Computed values

molybdenum nickel silicide MoNiSi (space group Imma) by r²SCAN -> average DOS within approximately ±0.2 eV of the Fermi level 0.607 states/eV per atom, directionally averaged bare plasma frequency 3.328 eV, orientation-averaged ρλ product 14.42 10⁻¹⁶ Ω m²
Al1 Ga3 P2 Sb2 (space group P3m1), -2% uniaxial strain along [11-20] by PBEsol -> average DOS within approximately ±0.2 eV of the Fermi level 0.059 states/eV per atom, E(ε) − E(0) 2.894 meV/atom, uniaxial stress (tension positive) -1.890 GPa
zirconium zinc silicide ZrZnSi (space group P-6m2) by LDA -> average DOS within approximately ±0.2 eV of the Fermi level 0.154 states/eV per atom, Fermi-surface average of v_F 4.469 10⁵ m/s
PtAu5 intermetallic (space group Cmmm) by AM05 -> average DOS within approximately ±0.2 eV of the Fermi level 0.307 states/eV per atom
Zr2TaNbGe2 (space group Immm), -3% biaxial strain in the (001) plane by HSE06 -> average DOS within approximately ±0.2 eV of the Fermi level 0.343 states/eV per atom, E(ε) − E(0) 39.12 meV/atom, average in-plane stress (σ_xx + σ_yy)/2 (tensile > 0) -11.82 GPa
MgScCu intermetallic (space group P-62m) by HSE06 -> average DOS within approximately ±0.2 eV of the Fermi level 0.679 states/eV per atom
NbNiCuAl intermetallic (space group P63mc), on the lattice of ZrNiCuAl by PBEsol -> average DOS within approximately ±0.2 eV of the Fermi level 0.591 states/eV per atom
CaLa2Zn intermetallic (space group P4mm) by HISS -> average DOS within approximately ±0.2 eV of the Fermi level 0.948 states/eV per atom, Fermi-surface average of v_F 2.850 10⁵ m/s
gamma′-trinickel aluminide (space group Pm-3m) by r2SCAN+rVV10 -> average DOS within approximately ±0.2 eV of the Fermi level 0.582 states/eV per atom, Fermi-surface average of v_F 3.103 10⁵ m/s, spin polarization near the Fermi level -63.77 %, maximum atom-resolved spin moment 0.327 Bohr magnetons [experiment: ordered moment = 0.075 μB (cubic Cu3Au type (L1_2), for Ni, magnetisation)]
AuCu5Sn2 (space group I4/mmm) by PBEsol+D3(BJ) -> average DOS within approximately ±0.2 eV of the Fermi level 0.289 states/eV per atom
vanadium carbide V3C4 (space group Immm), on the lattice of V3B4 by HSE06 -> average DOS within approximately ±0.2 eV of the Fermi level 0.354 states/eV per atom
Al3 Ga1 N3 Sb1 (space group Amm2) by r²SCAN -> average DOS within approximately ±0.2 eV of the Fermi level 0.137 states/eV per atom
yttrium zirconium nitride YZr3N4 (space group Cmmm) by WC -> average DOS within approximately ±0.2 eV of the Fermi level 0.279 states/eV per atom
gallium phosphide (space group P-6m2) by r²SCAN -> average DOS within approximately ±0.2 eV of the Fermi level 0.360 states/eV per atom, Fermi-surface average of v_F 11.21 10⁵ m/s, relative energy vs. the sphalerite-type polymorph 668.1 meV/atom
S2 Te4 Ti3 (space group P3m1) by rVV10 -> average DOS within approximately ±0.2 eV of the Fermi level 0.522 states/eV per atom, G_H 18.63 GPa, aggregate Young's modulus Y (VRH) 47.14 GPa, second-order elastic constant C11 87.61 GPa, second-order elastic constant C12 26.20 GPa, second-order elastic constant C13 14.53 GPa
NiAg3 (space group Pmmm) by BLYP -> average DOS within approximately ±0.2 eV of the Fermi level 0.469 states/eV per atom, Fermi-surface average of v_F 5.277 10⁵ m/s
V2Co3Ni (space group Cmmm), at 2.5 GPa by PBEsol -> average DOS within approximately ±0.2 eV of the Fermi level 1.155 states/eV per atom
SrCd2Bi2 (space group P-3m1) by PBEsol -> average DOS within approximately ±0.2 eV of the Fermi level 0.060 states/eV per atom, G_H 12.45 GPa, aggregate Young's modulus Y (VRH) 33.59 GPa, second-order elastic constant C11 66.39 GPa, second-order elastic constant C12 28.73 GPa, second-order elastic constant C13 23.08 GPa
MgYAg2 intermetallic (space group Fm-3m) by vdW-DF-cx -> average DOS within approximately ±0.2 eV of the Fermi level 0.772 states/eV per atom, Fermi-surface average of v_F 4.842 10⁵ m/s
titanium carbide Ti3C2 (space group R-3m) by TM -> average DOS within approximately ±0.2 eV of the Fermi level 0.520 states/eV per atom
Mo2RhCu intermetallic (space group Pmmm), on the lattice of Mo2RhPt by vdW-DF-C09 -> average DOS within approximately ±0.2 eV of the Fermi level 0.720 states/eV per atom, Fermi-surface average of v_F 4.243 10⁵ m/s
S1 Se1 Te2 V2 (space group P3m1) by LDA -> average DOS within approximately ±0.2 eV of the Fermi level 0.860 states/eV per atom, spin polarization near the Fermi level -3.58 %, maximum atom-resolved spin moment 0.370 Bohr magnetons
Ti2W intermetallic (space group I4/mmm), -1.5% biaxial strain in the (001) plane by vdW-DF2 -> average DOS within approximately ±0.2 eV of the Fermi level 1.826 states/eV per atom, Fermi-surface average of v_F 2.596 10⁵ m/s, E(ε) − E(0) 4.377 meV/atom, average in-plane stress (σ_xx + σ_yy)/2 (tensile > 0) -2.782 GPa
AgRu7 intermetallic (space group P4/mmm) by AM05 -> average DOS within approximately ±0.2 eV of the Fermi level 0.991 states/eV per atom